First-principles data

Formula	Space group	System	Theory	Remark	Result	lab value
FeSb3	Im-3	-	r2SCAN	-	density of states within about 0.4 eV of the Fermi energy 0.446 states/eV per atom; degree of spin polarisation around E_F -78.95 %; largest on-site spin moment 1.278 μ_B	-
Fe2CoNi	Pmmm	(110) surface, 6.2 Å film	MACE-MPA-0 (machine-learned potential)	-	surface energy σ 2.0 J/m^2	-
ordered Hf0.5Ti0.5B2	P6/mmm	substitutional Nb impurity at the Ti site, 1 of 4 replaced	PET-MAD-S 1.6 (machine-learned potential)	-	substitution energy 0.8 eV	-
CdSnF6	R-3	neutral Cd vacancy, 32-atom cell	PBE	-	calculated maximum bandgap in the neighbourhood of the Fermi energy 3.918 eV; calculated E_LUMO − E_HOMO 0.000 eV	-
Si6Ge5Sn	P3m1	neutral Ge self-interstitial, supercell size: 36 atoms	PBE	doubtful	total spin magnetic moment of the cell 0.436 μ_B; largest on-site spin moment 0.016 μ_B	-
alpha-Ti	P63/mmc	(0001) surface, 18.6 Å film	RPBE	-	E_vac − E_F 4.3 eV	work function = 4.45 eV ((0001) face)
CrNaSe2	R-3m	(11-20)-oriented surface, 3.7 Å thin film	PBE	-	largest on-site spin moment 3.426 μ_B	-
VW2N3	Amm2	(010) surface, 5.7 Å film	r2SCAN+SOC	-	density of states within about 0.2 eV of the Fermi energy 0.572 states/eV per atom	-
ilmenite NiTiO3	R-3	neutral Ni vacancy, 40-atom cell	PBEsol	not the ground state	calculated maximum bandgap in the neighbourhood of the Fermi energy 0.532 eV; calculated E_LUMO − E_HOMO 0.000 eV	-
ordered W0.5Mo0.5S2	C2/m	-	PBE+D3(BJ)	-	calculated energy band gap 0.8 eV	W0.5Mo0.5S2 (alloy, P63/mmc): band gap = 1.4 eV (photoluminescence at ambient conditions)
SnBi2Se2Te2	R3m	sheet, 1 layer	HSE06	-	calculated energy band gap 0.5 eV	-
In3GaSe3Te	-	sheet	r2SCAN	-	lattice constant a 4.053 Å; b-axis length 7.007 Å; mean NN distance 2.604 Å; vertical distance between the top and bottom atoms 5.353 Å; mean interatomic distance between tellurium and its 3 nearest neighbouring atoms 2.727 Å	-